r²SCAN+rVV10 run on NBBF (#9) finished: atomic volume = 13.0 A^3/atom [experimental value: NaBe2(BO3)F2 (C2): volume = 10.66 Å³/atom (diffraction)]
r²SCAN+rVV10 run on Rb2MgGeBr6 (Pc) finished: atomic volume = 31.2 A^3/atom
GGA-PBEsol run on H1 Pt5 Th3 (#189) finished: atomic volume = 19.1 A^3/atom
r²SCAN+rVV10 run on Ge1 Mg1 Te3 Zn1 (#156) finished: atomic volume = 29.9 A^3/atom
r²SCAN+rVV10 run on In1 S1 Se1 Tl1 (#194) finished: atomic volume = 25.2 A^3/atom
r²SCAN run on K3Ta(O2)4 (I-42m) finished: atomic volume = 15.0 A^3/atom
r²SCAN run on H2 Na2 Pt1 (#71) finished: atomic volume = 13.8 A^3/atom
HSE run on Ag1 Au1 Te1 (#63) finished: atomic volume = 28.1 A^3/atom
r²SCAN+rVV10 run on I1 Ru2 Y2 (#194) finished: atomic volume = 25.8 A^3/atom
r²SCAN run on O13 Pb3 V4 (#143) finished: atomic volume = 16.0 A^3/atom
r²SCAN+rVV10 run on Ba2 Cd1 Se3 (#62) finished: atomic volume = 31.1 A^3/atom [experimental value: volume = 30.79 Å³/atom (diffraction)]
r²SCAN run on Ca1 F6 Ga2 (#14) finished: atomic volume = 21.5 A^3/atom
r²SCAN+rVV10 run on Cs3InP2 (C2/m) finished: atomic volume = 44.3 A^3/atom [experimental value: Cs3InP2 (P-1): volume = 38.09 Å³/atom (diffraction)]
r²SCAN run on F4 Li1 O1 Ta1 (#62) finished: atomic volume = 17.3 A^3/atom
r²SCAN+U run on monoclinic double perovskite Sr2CrSbO6 (#12) finished: atomic volume = 12.2 A^3/atom
HSE run on strontium metatantalate (#123) finished: atomic volume = 13.6 A^3/atom [experimental value: SrTa2O6 (Pnma): volume = 13.12 Å³/atom (diffraction)]
r²SCAN+rVV10 run on Li1 P1 Sr1 (#129) finished: atomic volume = 21.5 A^3/atom
r²SCAN+rVV10 run on HgIn2SiTe4 (I-42m) finished: atomic volume = 30.6 A^3/atom
r²SCAN run on HfTcH (P4/mmm) finished: atomic volume = 12.4 A^3/atom
r²SCAN+rVV10 run on H2 Na2 O1 (#59) finished: atomic volume = 11.6 A^3/atom
r²SCAN run on C4 Th1 (#12) finished: atomic volume = 12.2 A^3/atom
r²SCAN run on YZnGe (P-6m2) finished: atomic volume = 20.3 A^3/atom
r²SCAN+rVV10 run on antiperovskite K3OBr finished: atomic volume = 27.3 A^3/atom
r²SCAN+rVV10 run on Na2Si4O9 (P-1) finished: atomic volume = 13.6 A^3/atom
GGA-PBEsol run on Tc3 Zr1 (#225) finished: atomic volume = 15.5 A^3/atom
r²SCAN+rVV10 run on Be5 Ir2 Pt2 (#139) finished: atomic volume = 10.7 A^3/atom
r²SCAN run on arsenopyrite (iron arsenic sulfide) finished: atomic volume = 14.2 A^3/atom [experimental value: volume = 14.62 Å³/atom (diffraction)]
HSE run on C1 N3 P1 (#167) finished: atomic volume = 6.8 A^3/atom
r²SCAN run on LaNiIrAl5 (Imm2) finished: atomic volume = 17.8 A^3/atom
r²SCAN run on BaCu3Te3 (P4/nmm) finished: atomic volume = 25.1 A^3/atom
r²SCAN+rVV10 run on indium(III) telluride (#44) finished: atomic volume = 36.0 A^3/atom [experimental value: In2Te3 (F-43m): volume = 35.18 Å³/atom (diffraction)]
HSE run on Mg2 N1 P1 Zn1 (#123) finished: atomic volume = 14.0 A^3/atom